DFT results

formula  symmetry  functional  remark  result  experiment
chalcopyrite CuGaSe2  I-42d  HSE06+D3  -  a-axis length 5.561 Å; cell parameter along the c axis 10.958 Å  a = 5.618, c = 11.01 Å (chalcopyrite, 298 K)
PtSe2  P-3m1, No. 164  RPBE  it relaxed far from the starting structure  a-axis length 3.778 Å; cell parameter along the c axis 7.950 Å  a = 3.732, c = 5.072 Å (CdI2 type)
skutterudite Ru4PrP12  -  PBE+D3  -  a-axis length 8.021 Å  a = 8.052 Å (filled skutterudite)
L12 Rh3Ta  Pm-3m, No. 221  r2SCAN+D3  -  a-axis length 3.848 Å  a = 3.86 Å (L1_2)
Ti2Na2As2O  I4/mmm, No. 139  PBE0  -  a-axis length 4.058 Å; cell parameter along the c axis 15.261 Å  a = 4.081, c = 15.331 Å (anti-K2NiF4 type, 310 K, powder neutron diffraction)
Ga5Ba4LiSe12  P-42_1c, No. 114  LDA  -  a-axis length 13.392 Å; cell parameter along the c axis 6.402 Å  a = 13.591, c = 6.515 Å (93 K, diffraction)
spessartine garnet Al2Mn3Si3O12  -  rev-vdW-DF2  -  a-axis length 11.664 Å  a = 11.621 Å (garnet, 298 K, X-ray diffraction)
HgSO4  Pmn21  r2SCANh  -  a-axis length 6.613 Å; unit-cell parameter b 4.783 Å; cell parameter along the c axis 4.834 Å  a = 6.572, b = 4.778, c = 4.812 Å (diffraction, on the paper's own axes)
α-Fe  -  GGA-PBEsol  -  a-axis length 2.787 Å  a = 2.93 Å (bcc, highest-temperature allotrope)
FeB-type HfSi  Pnma, No. 62  BLYP  -  a-axis length 7.016 Å; unit-cell parameter b 3.830 Å; cell parameter along the c axis 5.307 Å  a = 6.889, b = 3.772, c = 5.223 Å (diffraction, on the paper's own axes)
Si  -  OFR2  -  a-axis length 5.429 Å  a = 5.43 Å (diamond, 300 K)
Li2WO6Te  P2_1/c, No. 14  rev-vdW-DF2  -  a-axis length 5.382 Å; unit-cell parameter b 13.005 Å; cell parameter along the c axis 8.519 Å; ∠(a, c) 125.21 °  -